Simulation summary

Q: What does r2SCAN give for Zr2Cu2GeSiP2 (P-4m2)?
A: The mean interband ε2 from 800 to 2500 nm is 28.

Q: What does r2SCAN give for V3AuN (Imma)?
A: The formation energy is -0.69 eV per atom.

Task: estimate the r2SCAN+rVV10 result for NaNpBr5 (C2/c).
Answer: sizes of spin moments (with spin-orbit coupling, Np) 2.81 μB

Task: estimate the HSE06 result for C5H4Br2CuN (P21/c).
Answer: calculated band gap 2.87 eV

Task: estimate the r2SCAN+rVV10 result for SnSeS (P63mc).
Answer: electron mass (in the ab plane) 0.31 m_e and electron mass (along c) 0.47 m_e

Task: estimate the r2SCAN+rVV10 result for Ga2BiAs (R3m).
Answer: plasma frequency 1.06 eV, rms Fermi velocity 4.34 ×10⁵ m/s, resistivity times mean free path 205 ×10⁻¹⁶ Ω m², lowest plasma frequency 0.45 eV, highest plasma frequency 1.26 eV and resistivity times mean free path along best axis 149 ×10⁻¹⁶ Ω m²

Q: What does r2SCAN give for Hf2CuZn3 (Pmm2)?
A: The absorption of a small sphere in water (400 to 700 nm) is 19 μm²/μm³ and the absorption of a small sphere in water (700 to 1350 nm) is 6.7 μm²/μm³.

Task: estimate the r2SCAN result for Ta4VMn5 (P4/mmm).
Answer: calculated band gap 0.00 eV

Q: What does r2SCAN give for Ca3Ag2Ge4 (C2/m)?
A: The reflectance (450 nm) is 45 %, the reflectance (550 nm) is 43 %, the reflectance (633 nm) is 43 % and the reflectance (650 nm) is 44 %.

Task: estimate the HSE06 result for Li2ScInO4 (P2/m).
Answer: calculated least direct gap 5.03 eV and calculated band gap with spin-orbit coupling 5.03 eV

Q: What does r2SCAN + SOC give for Li2CdSiS4 (I-4)?
A: The r2SCAN gap with the coupling is 3.74 eV.
Experimentally, Li2CdSiS4 (Pmn21) has a band gap of 3.76 eV.

Q: What does r2SCAN+U shifted to the HSE06 gap give for Tl3Mn2SnF9 (P-3m1)?
A: The refractive index at 589 nm (across c) is 1.91 and the refractive index at 589 nm (along c) is 1.89.